{"formula": "ZrVN", "sg": "P4/nmm", "xc": "PBEsol", "remark": "without LO-TO splitting", "highest phonon wavenumber at q = 0 (without LO–TO splitting) [cm⁻¹]": 523}
{"formula": "scheelite-type BaMoO4", "sg": "I41/a", "case": "at 12 GPa", "xc": "PET-OMAD-S (machine-learned potential)", "remark": "without LO-TO splitting", "highest phonon wavenumber at q = 0 (without LO–TO splitting) [cm⁻¹]": 910, "experiment": "BaMoO4 (I41/a) at ambient pressure: highest zone-centre phonon 892 cm⁻¹ (spontaneous Raman)"}